Simulation summary

DFT-PBEsol predicts that HfFe4Zr (F-43m) (-2% uniaxial strain along [001]) has a volume of 13.6 A^3/atom. DFT-PBEsol predicts that NaAgGaAlO4 (C2) has a volume of 12.8 A^3/atom. EAM (force field) gives AgCu₅Ta₂Ti₂ (#99) (remark: doubtful: it relaxed to a cell whose proportions differ from the given one's by over 8%) a volume of 15.0 A^3/atom. PET-OMAD-S+D3(BJ) (machine-learned potential) predicts that In₃S₄SbTe₂ (#8) has a volume of 28.9 A^3/atom. DFT-PBEsol gives MgCdSi2As4 (Ama2) a volume of 24.0 A^3/atom. HISS+SOC gives TaPtGe (P21/m) a volume of 15.9 A^3/atom. DFT-r2SCAN gives AlNi₃Pd₃Ti₅ (#44) (at a pressure of 9 GPa) a volume of 13.5 A^3/atom. PET-OMat-S (machine-learned potential) predicts that AlRu₉ (#187) ((11-20)-plane biaxial strain: -1%) has a volume of 13.6 A^3/atom. rVV10 predicts that C₄H₁₆B₅NO₁₁ (#1) ((001)-plane biaxial strain: -1.5%) (remark: doubtful: the cell isn't fully relaxed) has a volume of 9.1 A^3/atom. In the lab, unstrained C4H16B5NO11 (P1) shows a volume of 9.50 Å³/atom (120 K, diffraction). DFT (LDA) predicts that RuCo3GeSi3 (R3) has a volume of 11.4 A^3/atom. DFT-PBEsol predicts that Hg₅Sn₃ (#123) has a volume of 24.1 A^3/atom. DFT-PBEsol predicts that CuDyGe₂Ni (#119) has a volume of 16.0 A^3/atom. r2SCAN-L gives Au₄PtY (#216) a volume of 19.4 A^3/atom. MACE-MPA-0 (machine-learned potential) predicts that Hg₂SeTe₂Zn (#156) (at a pressure of 6 GPa) has a volume of 28.9 A^3/atom. MS0 predicts that Cs4Au2PBi (Amm2) has a volume of 40.5 A^3/atom. MACE-MPA-0 (machine-learned potential) predicts that AlCu₃O₆Sc (#160) has a volume of 11.3 A^3/atom. DFT-r2SCAN gives Mo₃Nb₇ (#12) a volume of 17.2 A^3/atom. r2SCAN+rVV10 predicts that ordered Ge₀.₅Si₀.₅C (#160) (at a pressure of 4.5 GPa) has a volume of 11.5 A^3/atom. PET-MAD-S 1.6 (machine-learned potential) predicts that Ge₂N₂O (#36) (-1.5% [100] uniaxial strain) has a volume of 13.6 A^3/atom. As measured, unstrained Ge2N2O (Cmc21) has a volume of 13.68 Å³/atom (diffraction). HSE06+D3 gives C₃H₇NO₂ (#2) (at a pressure of 1 GPa) a volume of 8.3 A^3/atom. In the lab, C3H7NO2 (P-1) at ambient pressure shows a volume of 9.91 Å³/atom (diffraction). MACE-MPA-0 (machine-learned potential) gives CrO₁₂W₃ (#8) ((001)-plane biaxial strain: +1%) a volume of 14.4 A^3/atom. vdW-DF-C09 predicts that Cl₂FLa (#194) ((0001)-plane biaxial strain: +1.6%) (remark: doubtful: it relaxed to a cell whose proportions differ from the given one's by over 8%) has a volume of 22.8 A^3/atom. MACE-MPA-0 (machine-learned potential) gives CrIrPd6 (P4/mmm) a volume of 15.1 A^3/atom. DFT-PBEsol gives CdO₃Zn₂ (#36) a volume of 13.0 A^3/atom. SevenNet-0 (machine-learned potential) predicts that Sc2FeAg (P4/mmm) has a volume of 17.8 A^3/atom. DFT-PBEsol predicts that B3P2As (P3m1) has a volume of 12.2 A^3/atom. PET-OMat-S (machine-learned potential) predicts that AlF₁₀GaNa₄ (#12) has a volume of 13.3 A^3/atom. DFT-HSE06 predicts that CoGe₂Pt₂Ti (#187) (at a pressure of 6 GPa) (remark: doubtful) has a volume of 14.4 A^3/atom. DFT-PBEsol predicts that HgMg₂S₂Te (#156) has a volume of 26.5 A^3/atom. mBEEF gives MgCu4Sn-type LuMgNi₄ a volume of 13.5 A^3/atom. r2SCAN+D3(BJ) predicts that In7GaSe5S3 (P3m1) (at 3 GPa) has a volume of 25.6 A^3/atom. SevenNet-l3i5 (machine-learned potential) predicts that AlHf₂NbO₈ (#119) ((001)-plane biaxial strain: -0.8%) has a volume of 12.2 A^3/atom.